First-principles data

Ca₂MgHgAs₄ (I4̄m2) by AM05 => density of states within about 0.2 eV of the Fermi level 0.171 states/eV per atom
TaIrCo₄ (F4̄3m), +1.5% biaxial strain in the (001) plane by PBEsol => density of states within about 0.2 eV of the Fermi level 1.614 states/eV per atom, spin polarisation near the Fermi level -59.54 %, largest spin moment on one atom 1.306 μB, orbital moment of the most magnetic element 0.054 μB, energy relative to the unstrained cell 6.502 meV/atom, mean in-plane stress, positive in tension 5.957 GPa
Ba₂BiAsO₆ (Fm3̄m) by LDA (VWN) (remark: doubtful) => hole mass (harmonic mean over directions) 0.745 m_e
Ag₂HfSe₃ (C2/m) by r2SCAN => computed smallest direct gap 1.089 eV
PtAu15 (P-6m2) by LAK => volume 19 Å³/atom
C₄O₂Se₄ (P2₁/c) by MACE-MPA-0+D3(BJ) (machine-learned potential) (remark: doubtful: it relaxed to a cell whose proportions differ from the given one's by over 8%) => lowest optical phonon at the zone centre (negative if imaginary) 21.91 cm⁻¹
MnRhCoGe (F4̄3m) by PBEsol => lattice constant a 5.848 Å, density 9.611 g/cm³, mean distance to the nearest neighbour 2.532 Å, shortest distance from Ge to its first shell of neighbours 2.532 Å, longest distance from Ge to its first shell of neighbours 2.532 Å [experiment: a = 5.89 Å (LiMgPdSn-type (Y-type) cubic Heusler, 300 K, powder XRD)]
MgFeSn₂O₆ (R3) by PBEsol+DMFT => largest lasting moment of a d shell in the paramagnet 3.863 μB, largest instantaneous moment of a d shell 3.882 μB
Mn₄NiIn₅ (P4/mmm) by PET-OMat-S (machine-learned potential) => bulk modulus 68 GPa
Fr2HfCl6 (P-3m1) by HSE06 => volume 34 Å³/atom
FeS (P6₃/mmc) by HSEsol (remark: doubtful: a missing or small moment may come from starting with too little spin, or none) => computed band gap 0.7 eV [experiment: FeS (phase not stated): band gap = 0.1 eV]
AgAlS₂ (P4₂/m) by r2SCAN+D3(BJ) => volume 26 Å³/atom [experiment: AgAlS2 (P3m1): volume = 18.14 Å³/atom (diffraction)]
Nb₃W₃Ga₂ (R32), +1.5% biaxial strain in the (11-20) plane by PBEsol => volume 16 Å³/atom
scheelite-type LuVO4 (I41/a), +2.25% shear strain between [001] and [100] by PBEsol => hole mass (harmonic mean over directions) 1.996 m_e, energy relative to the unstrained cell 1.055 meV/atom, shear stress 1.324 GPa
SrMnNiGe2 (F222), F222 order by PET-OMat-S (machine-learned potential) => formation energy -0.4 eV/atom
SnHfS2Se2, sheet by PBEsol (remark: doubtful) => work function 5.9 eV
Rb₂TlGaCl₆ (P4/mmm) by PET-OMat-S (machine-learned potential) => formation energy -1.5 eV/atom
Fe₃Sn₂ (R3̄m), -1.5% biaxial strain in the (0001) plane by PBEsol => density of states within about 0.2 eV of the Fermi level 0.590 states/eV per atom, spin polarisation near the Fermi level 7.66 %, largest spin moment on one atom 2.031 μB, energy relative to the unstrained cell 7.229 meV/atom, mean in-plane stress, positive in tension -4.969 GPa [experiment: unstrained Fe3Sn2 (rhombohedral, R-3m): ordered moment = 2.02 μB (for Fe, 4.2 K)]
MgBe₂Zn₂S₅ (R3m) by PBEsol => volume 18 Å³/atom
ordered CaAl₁.₅Ga₂.₅ (Amm2), +3% biaxial strain in the (010) plane by LDA => computed band gap 0.0 eV
ZrNbPt₂Pd₄ (P4/mmm) by r2SCAN => formation energy -0.7 eV/atom
Co₃IrGe₄ (C2/m) by r2SCAN => elastic Debye temperature 401.4 K
NbRh (P2/m) by LDA (remark: doubtful: it includes the strain energy of another functional's geometry) => formation energy -0.4 eV/atom
CoNi₃Si₈ (Cmmm), +1.5% biaxial strain in the (010) plane by GFN1-xTB (tight binding) => energy relative to the unstrained cell 1.429 meV/atom, mean in-plane stress, positive in tension 0.874 GPa